Calculated properties

When SrPbMo2O8 (I-4) is calculated with PET-OMAD-S (machine-learned potential), the Hill shear modulus is 28.22 GPa, the VRH Young's modulus is 74.53 GPa, the frequency of the highest optical mode at Γ in the computed cell is 859.8 1/cm, the formation energy referenced to the I41/a phases of SrMoO₄ and PbMoO₄ is -0.641 meV per atom, the VRH Poisson's ratio is 0.321 and the longitudinal sound velocity vl (polycrystalline) is 4.276 km/s.
We ran GGA-PBEsol on InAlN2 (P3m1) (-1.2% biaxial strain in the (10-10) plane) and found that its Hill shear modulus is 74.60 GPa, its VRH Young's modulus is 195.6 GPa, its energy difference ΔE with respect to the unstrained lattice is 3.737 meV per atom, its mean in-plane normal stress in the tension-positive convention is -3.837 GPa and its VRH Poisson's ratio is 0.311.
We ran GGA-PBEsol on niobium arsenide (No. 109) (at a pressure of 5 GPa) and found that its Hill shear modulus is 100.7 GPa, its VRH Young's modulus is 258.5 GPa, its elastic tensor component C11 is 319.3 GPa, its elastic tensor component C12 is 177.2 GPa, its elastic tensor component C13 is 141.3 GPa and its elastic tensor component C33 is 257.1 GPa.
When wurtzite indium nitride (No. 186) is calculated with GGA-PBEsol, the Hill shear modulus is 53.99 GPa, the VRH Young's modulus is 142.9 GPa, the elastic tensor component C11 is 214.3 GPa, the elastic tensor component C12 is 106.3 GPa, the elastic tensor component C13 is 88.16 GPa and the elastic tensor component C33 is 222.1 GPa. Experiment gives InN (P63mc) a C12 of 104 GPa (wurtzite, 300 K). Experiment gives InN (P63mc) a C11 of 225 GPa (film, grazing-incidence inelastic x-ray scattering), a C13 of 108 GPa (film, grazing-incidence inelastic x-ray scattering) and a C33 of 265 GPa (film, grazing-incidence inelastic x-ray scattering).
When Li4SeS (P4/mmm) is calculated with PET-OMAD-S (machine-learned potential), the Hill shear modulus is 27.97 GPa, the VRH Young's modulus is 67.27 GPa, the frequency of the highest optical mode at Γ in the computed cell is 480.8 1/cm, the formation energy referenced to the Fm3̄m phases of Li₂S and Li₂Se is 6.001 meV per atom, the VRH Poisson's ratio is 0.202 and the longitudinal sound velocity vl (polycrystalline) is 5.632 km/s.
We ran PET-OMAD-S (machine-learned potential) on LaRu₂P₂ (No. 139) and found that its Hill shear modulus is 64.71 GPa, its VRH Young's modulus is 162.2 GPa, its elastic tensor component C11 is 287.4 GPa, its elastic tensor component C12 is 114.6 GPa, its elastic tensor component C13 is 58.05 GPa and its elastic tensor component C33 is 103.6 GPa.
We ran GGA-PBEsol on ordered Al₀.₇₅In₀.₂₅P (No. 215) and found that its Hill shear modulus is 41.54 GPa, its VRH Young's modulus is 106.5 GPa, its frequency of the highest optical mode at Γ in the computed cell is 423.1 1/cm, its formation energy referenced to the F4̄3m phases of InP and AlP is 8.553 meV per atom, its VRH Poisson's ratio is 0.282 and its HV (empirical estimate) is 6.273 GPa.
When rocksalt rubidium fluoride (No. 225) is calculated with PET-OMAD-S (machine-learned potential), the Hill shear modulus is 14.91 GPa, the VRH Young's modulus is 38.10 GPa, the elastic tensor component C11 is 58.90 GPa, the elastic tensor component C12 is 13.37 GPa, the elastic tensor component C44 is 11.16 GPa and the VRH Poisson's ratio is 0.278. In the lab, it shows a shear modulus of 12.7 GPa (single crystal, Voigt-Reuss-Hill average of single-crystal constants), a Young's modulus of 33.35 GPa (NaCl structure, polycrystal, 298 K, Voigt-Reuss-Hill average of single-crystal constants, from single-crystal elastic constants), a C11 of 57 GPa (rock salt, single crystal), a C12 of 13.95 GPa (NaCl structure, single crystal, 298 K, adiabatic, ultrasonic), a C44 of 9.3 GPa (295 K) and a Poisson's ratio of 0.276 (298.15 K).
We ran PET-OMAD-S (machine-learned potential) on face-centered cubic palladium (at a pressure of 6 GPa) and found that its Hill shear modulus is 40.57 GPa, its VRH Young's modulus is 114.7 GPa, its elastic tensor component C11 is 243.6 GPa, its elastic tensor component C12 is 212.1 GPa, its elastic tensor component C44 is 74.84 GPa and its VRH Poisson's ratio is 0.414. In experiments on Pd (Fm-3m) at ambient pressure, the shear modulus is 44.1 GPa (polycrystal, 293 K), the Young's modulus is 121 GPa (isotropic mean value) and the Poisson's ratio is 0.39 (296 K, annealed). In experiments on Pd (cubic, Fm-3m) at ambient pressure, the C11 is 227 GPa (single crystal, 298 K, adiabatic) and the C12 is 176 GPa (single crystal, 298 K, adiabatic). In experiments on Pd (fcc, Fm-3m) at ambient pressure, the C44 is 71.6 GPa.
We ran MACE-MPA-0 (machine-learned potential) on TaMoW2 (P4/mmm) and found that its Hill shear modulus is 122.5 GPa, its VRH Young's modulus is 327.2 GPa, its elastic tensor component C11 is 492.9 GPa, its elastic tensor component C12 is 289.4 GPa, its elastic tensor component C13 is 223.4 GPa and its elastic tensor component C33 is 533.5 GPa.
When RbO₃I (No. 160) is calculated with r²SCAN, the Hill shear modulus is 17.28 GPa, the VRH Young's modulus is 42.84 GPa, the elastic tensor component C11 is 53.68 GPa, the elastic tensor component C12 is 17.79 GPa, the elastic tensor component C13 is 16.75 GPa and the elastic tensor component C33 is 39.59 GPa.
We ran GGA-PBEsol on hawleyite (cadmium sulphide) and found that its Hill shear modulus is 17.39 GPa, its VRH Young's modulus is 47.71 GPa, its elastic tensor component C11 is 74.46 GPa, its elastic tensor component C12 is 55.65 GPa, its elastic tensor component C44 is 26.22 GPa and its frequency of the highest optical mode at Γ in the computed cell is 285.6 1/cm. As measured, CdS (P63mc) has a Young's modulus of 45 GPa. As measured, CdS (hexagonal, P63mc) has a shear modulus of 15 GPa (293 K, polycrystal average from single-crystal data).